Computed values

r2SCAN shifted to the HSE06 gap gives NaMgF3 (Pm-3m) a refractive index n (λ → ∞) of 1.35, an optical dielectric constant of 1.82, a RI at 589 nm of 1.35, an Abbe's number of 110, a photon energy at which the direct absorption coefficient reaches 1 μm⁻¹ of 8.81 eV and a calculated excess of the optical onset over the energy gap of 0.45 eV. In experiments on NaMgF3 (Pnma), the refractive index is 1.364 (at 589 nm, 298 K, mean refractive index in sodium light).
DFT-r2SCAN predicts that CaCu3O4 (Cmmm) has a formation energy of -1.33 eV per atom.
r2SCAN+rVV10 gives Sr$_{5}$PoSe$_{4}$ (I4/m, No. 87) an effective hole mass parallel to the ab plane of 0.81 m_e and an effective mass of holes in the c direction of 0.87 m_e.
DFT-r2SCAN predicts that EuFr$_{2}$F$_{4}$ (I4/mmm, No. 139) has a formation energy of -3.33 eV per atom.
DFT-r2SCAN predicts that IrRuMn$_{2}$Ti$_{2}$Si$_{2}$ (P$\bar{4}$m2, No. 115) has a L* of 79, an a* coordinate in CIELAB color space of -2, a CIE 1976 b* coordinate of 0.00 and a chroma in the CIE L*a*b* colour space of 2.
DFT-r2SCAN gives Al$_{2}$InMg$_{8}$ (Imm2, No. 44) an interband imaginary permittivity ε″ at 0.5 eV of 60, an interband imaginary permittivity ε″ at 0.75 eV of 31, an interband imaginary permittivity ε″ at 1 eV of 50, an interband imaginary permittivity ε″ at 1.25 eV of 71, an interband imaginary permittivity ε″ at 1.5 eV of 60 and an interband imaginary permittivity ε″ at 2 eV of 28.
DFT-HSE06 predicts that Mo$_{3}$Sr$_{4}$LiO$_{12}$ (Im$\bar{3}$m, No. 229) has a calculated energy band gap of 1.56 eV.
DFT-r2SCAN gives AgAu2Al2 (P4/mbm) a Bader partial charge averaged over Ag sites of 0.01 e, a Bader partial charge averaged over Au sites of -1.88 e and a Bader partial charge averaged over Al sites of 1.87 e.
DFT-r2SCAN predicts that YMgPd4In2 (R-3m) has an Y 4d contribution to N(E$_{F}$) in states per eV per Y atom of 0.42, a Pd 4d contribution to N(E$_{F}$) in states per eV per Pd atom of 0.17, an In 5s contribution to N(E$_{F}$) in states per eV per In atom of 0.060 and an In 5p contribution to N(E$_{F}$) in states per eV per In atom of 0.44.
DFT-r2SCAN predicts that WSrBa$_{2}$O$_{6}$ (I4/m, No. 87) has a calculated direct band gap with SOC of 3.44 eV.
DFT-r2SCAN gives the 193Ir Mössbauer spectrum of Ga$_{2}$Ir$_{2}$CoMnV$_{2}$ (P$\bar{4}$m2, No. 115) an average Mössbauer isomer shift (IS) referenced to iridium metal of 0.72 mm/s.
DFT-r2SCAN gives Co$_{2}$Tb$_{3}$Ge$_{4}$ (C2/m, No. 12) a G of 60.2 GPa, a Young modulus of 150 GPa, a Poisson's ratio ν of 0.25, a density of 8.65 g/cm³, a bulk modulus −V(∂P/∂V) of 98.0 GPa and an elastic anisotropy index Aᵁ of 0.53.
DFT-r2SCAN predicts that ThP$_{2}$ (Pnma, No. 62) has an interband imaginary permittivity ε″ at 0.5 eV of 14, an interband imaginary permittivity ε″ at 0.75 eV of 9.1, an interband imaginary permittivity ε″ at 1 eV of 8.7, an interband imaginary permittivity ε″ at 1.25 eV of 11, an interband imaginary permittivity ε″ at 1.5 eV of 12 and an interband imaginary permittivity ε″ at 2 eV of 15.
DFT-r2SCAN predicts that Mg3SeS2 (Immm) has an electric field gradient V$_{zz}$ at Se of -2.17 ×10²¹ V/m², a η of the EFG at Se of 0.40, an electric field gradient V$_{zz}$ at S of 0.44 ×10²¹ V/m², a η of the EFG at S of 0.39, an unsigned quadrupole coupling constant (QCC) of S of 0.746 MHz and a position of the highest-frequency peak in the sulfur NQR spectrum of 0.382 MHz.
DFT-r2SCAN predicts that Y2Pd3AgAl4 (P-4m2) has an optical reflectivity R at 450 nm of 47 %, an optical reflectivity R at 550 nm of 59 %, an optical reflectivity R at 633 nm of 71 % and an optical reflectivity R at 650 nm of 73 %.
DFT-r2SCAN predicts that Ta$_{2}$LiH$_{6}$ (C2/m, No. 12) has an optical reflectivity R at 450 nm of 40 %, an optical reflectivity R at 550 nm of 48 %, an optical reflectivity R at 633 nm of 45 % and an optical reflectivity R at 650 nm of 45 %.
DFT-r2SCAN predicts that Zn$_{3}$Pt$_{4}$MgLa$_{2}$ (P$\bar{4}$m2, No. 115) has a worst-axis resistivity scaling figure of merit ρ$_{0}$ × λ of 16.9 ×10⁻¹⁶ Ω m².
DFT-r2SCAN predicts that InNi$_{3}$Ge$_{2}$ (P6/mmm, No. 191) has a plasma frequency ω$_{p}$ of 4.71 eV, a Fermi-surface rms average of v$_{F}$ of 6.92 ×10⁵ m/s, a ρ$_{0}$ × λ of 16.2 ×10⁻¹⁶ Ω m², a minimum plasma energy ħω_p of 3.34 eV, a max. plasma freq. of 6.64 eV and a resistivity–mean free path product along the best axis of 9.10 ×10⁻¹⁶ Ω m².
r2SCAN+rVV10 gives Bi$_{4}$Ca$_{12}$N$_{3}$S (Im$\bar{3}$m, No. 229) an interband imaginary permittivity ε″ at 0.5 eV of 12, an interband imaginary permittivity ε″ at 0.75 eV of 1.9, an interband imaginary permittivity ε″ at 1 eV of 1.7, an interband imaginary permittivity ε″ at 1.25 eV of 2.0, an interband imaginary permittivity ε″ at 1.5 eV of 1.1 and an interband imaginary permittivity ε″ at 2 eV of 1.9.
r2SCAN+U shifted to the HSE06 gap predicts that Ni$_{2}$ZnO$_{4}$ (I4$_{1}$/a, No. 88) has a calculated excess of the optical onset over the energy gap of 0.42 eV, a photon energy at which the direct absorption coefficient reaches 10 μm⁻¹ of 2.20 eV, an α at 589 nm (direct transitions only) of 0.00 per μm and a maximum theoretical PV efficiency for a 0.5-micrometer-thick absorber (direct absorption only) of 15.2 %.
DFT-r2SCAN predicts that Sc2MgMn (P4/mmm) has a hyperbolic window width of 0.00 eV and a mean imaginary part of the interband dielectric function from 800 to 2500 nm of 28.
DFT-r2SCAN gives chloromenite (Cu$_{9}$O$_{14}$Se$_{4}$Cl$_{6}$) a m$_{h}$* (∥ b) of 1.5 m_e, a m$_{h}$* along a of 12 m_e and an effective mass of holes along c* of 41 m_e.
r2SCAN+rVV10 gives GaAgLa$_{2}$Te$_{5}$ (Cmc2$_{1}$, No. 36) an average volume per atom of 30.3 A^3/atom.
r2SCAN+rVV10 predicts that TeOF2 (P21) has a n(F 2p) per atom summed over filled states of 5.6 and a F 2p-band center vs. VBM (occupied states) of -2.81 eV.
r2SCAN+rVV10 predicts that BiInSe3 (Pnma) has a Bader partial charge averaged over Bi sites of 1.12 e, a Bader partial charge averaged over In sites of 1.23 e and a Bader partial charge averaged over Se sites of -0.78 e.
r2SCAN+rVV10 predicts that ReCs$_{2}$I$_{5}$Br (I4mm, No. 107) has a magnitude of the Re spin magnetic moment with spin-orbit coupling of 1.91 Bohr magnetons.
r2SCAN+rVV10 predicts that LuLiCl$_{4}$ (P2/c, No. 13) has a distance to the convex hull of 5 meV atom⁻¹, a cohesive energy of 4.36 eV per atom and a density of 3.87 g/cm³.
r2SCAN+rVV10 predicts that La$_{6}$P$_{2}$SeS$_{3}$ (C2/m, No. 12) (remark: metallic, and in good metals electrons carry most of the heat) has a B/G ratio of 1.80, a speed of sound (longitudinal) of 5.05 km s⁻¹, a v$_{t}$ of 2.85 km s⁻¹, an average speed of sound of 3.17 km s⁻¹, a Debye temp. of 317 K and a κ$_{ph}$,min of 0.67 W/mK.
DFT-r2SCAN gives ZnSmAsO (P4/nmm, No. 129) a density of states effective mass for electrons of 0.33 m_e, an effective density of states in the conduction band at room temperature of 4.8e+18 cm^-3, a splitting between the lowest and second-lowest conduction bands of 0.16 eV, a hole effective mass of 0.42 m_e, a valence-band density-of-states effective mass of 2.2 m_e and an effective valence band density of states (300 K) of 8.1e+19 cm^-3.
r2SCAN+rVV10 predicts that K2RhBr5 (Cmcm) has a ΔE(VB1–VB2) of 0.00 eV.
DFT-r2SCAN predicts that the 99Ru Mössbauer spectrum of AlRu$_{4}$Nb$_{3}$ (P4/mmm, No. 123) has an average Mössbauer isomer shift (IS) referenced to ruthenium metal of -0.09 mm/s.
DFT-r2SCAN predicts that Cr$_{4}$WHf (F$\bar{4}$3m, No. 216) has a L* of 85, an a* coordinate in CIELAB color space of -1, a CIE 1976 b* coordinate of 1 and a chroma in the CIE L*a*b* colour space of 2.